1. BaFeCoAs2 [No. 119], (100) slab, slab thickness = 7.8 Å: PBE (remark: doubtful) electron work function 3.70 eV
2. LaYO3 [P3m1], (11-20) surface, 3.8 Å film: PBE surface energy per unit area 0.88 J/m^2
3. WAlN2 [No. 156], (11-20) slab, slab thickness = 6.0 Å: PBE electron affinity (EA) 3.48 eV
4. HfTa2Si6 [No. 21], (001) slab, slab thickness = 13.3 Å: r2SCAN electron work function 4.16 eV
5. 3R-MoSSe [R3m], sheet, 4 layers: r2SCAN (remark: doubtful) electron work function 3.65 eV
6. LaAlGe [No. 109]: PBE (remark: doubtful: it includes the strain energy of another functional's geometry) formation energy -0.68 eV/atom
7. ZnBi [Pbca], (001) surface, 8.3 Å film: PBEsol mean nearest-neighbour (NN) spacing 2.614 Å, film thickness (nucleus to nucleus) 6.239 Å, shortest interatomic distance 2.522 Å
8. TiVGe2Si2 [No. 22]: PBEsol average volume per atom 13.9 Å³/atom
9. Si2CGe [No. 31]: PBEsol DOS within ~0.2 eV of EF 0.138 states/eV per atom
10. NiFe [No. 5]: PBEsol DOS within ~0.2 eV of EF 0.845 states/eV per atom, spin polarization near EF -55.05 %, maximum site-projected spin moment 2.572 μB [measured: Fe0.5Ni0.5 (alloy, Fm-3m): ordered moment = 2.6 μB (for Fe, neutron diffraction and magnetometry)]
11. ZnAl6 [No. 166], Si at the Al position (site 1 of 3), site fraction 1/24: LDA DOS within ~0.4 eV of EF 0.359 states/eV per atom
12. D019 Mg3Sn: MACE-MPA-0 (machine-learned potential) (remark: without LO-TO splitting) highest phonon wavenumber at q = 0 (without LO–TO splitting) 215 cm⁻¹
13. L10 PdAu, Li at the Pd position, site fraction 1/16: PBEsol substitution energy -1.25 eV
14. Cs3CdPb2F9 [P-3m1]: HSE06@PBE calculated band gap Eg 4.97 eV
15. TiRuO4 [No. 113], neutral O interstitial, supercell of 24 atoms: PBE DOS within ~0.4 eV of EF 0.492 states/eV per atom
16. B3 AlSb, (110) slab, slab thickness = 6.5 Å: PBEsol surface energy per unit area 0.66 J/m^2
17. KFeCl4 [No. 14]: PBEsol maximum site-projected spin moment 3.725 μB
18. HfTiO4 [No. 7]: PBEsol (remark: doubtful: the pseudopotential, basis or grid may have caused an error) theoretical density 7.458 g/cc, lattice parameter along the a axis 4.942 Å, b-axis lattice constant 4.957 Å, cell length c 5.314 Å, mean separation ⟨d⟩ between hafnium and its 7 closest neighbors 2.133 Å [measured: HfTiO4 (Pbcn): density = 7.21 g/cm³]
19. MgCdCl4, neutral Cd vacancy defect in a sheet, supercell of 24 atoms: vdW-DF2 ionization energy 7.62 eV
20. B1 RbCl: PBEsol lattice parameter along the a axis 6.544 Å [measured: a = 6.581 Å (298 K)]
21. Ca4Sb2Se [No. 187], (11-20) slab, slab thickness = 9.9 Å: PBE (remark: doubtful: it includes the strain energy of another functional's geometry) surface energy per unit area 0.50 J/m^2
22. zinc-blende AlAs [F-43m], (110) surface, 14.1 Å film: PBEsol calculated direct gap Eg,dir 1.321 eV [measured: bulk AlAs (zincblende, F-43m): smallest direct gap = 3.03 eV (300 K, excitonic gap, high impurity content, photoluminescence)]
23. MnNi2Ge2 [No. 63], (001) slab, slab thickness = 14.4 Å: PET-MAD-S 1.6 (machine-learned potential) (remark: doubtful) surface energy per unit area 0.85 J/m^2
24. GaTe, neutral Ga antisite on the Te site in a sheet, supercell of 36 atoms: RPBE (remark: doubtful) net spin magnetisation per cell 1 μB
25. PbCdSTe [No. 160]: PET-MAD-S 1.6 (machine-learned potential) average volume per atom 27.2 Å³/atom
26. MgZnCl4 [No. 12]: SevenNet-0+D3(BJ) (machine-learned potential) lowest zone-centre optic mode frequency (negative when imaginary) 89.92 cm⁻¹
27. rock-salt LuBi [No. 225], (001) slab, slab thickness = 6.1 Å: r2SCAN electron work function 4.18 eV
28. Li2SiO3 [Cmc21], (110) surface, 4.7 Å film: HSE06@PBE electron affinity (EA) 1.47 eV
29. GaPO4 [No. 82]: PBE (remark: doubtful: it includes the strain energy of another functional's geometry) formation energy -2.10 eV/atom [measured: GaPO4 (trigonal, P3121): formation enthalpy = -1413 kJ/mol, or -2.441 eV/atom]
30. TiO2 [No. 152]: PBEsol average volume per atom 19.7 Å³/atom [measured: TiO2 (P42/mnm): volume = 10.41 Å³/atom (diffraction)]
31. GaAlSb2 [No. 160]: PET-MAD-S 1.6 (machine-learned potential) average volume per atom 29.2 Å³/atom
32. MgZnO2 [No. 156], neutral H interstitial, biaxially strained by -1.5% in the (0001) plane, cell of 36 atoms: PBEsol maximum displacement of a host atom from its unrelaxed position 0.358 Å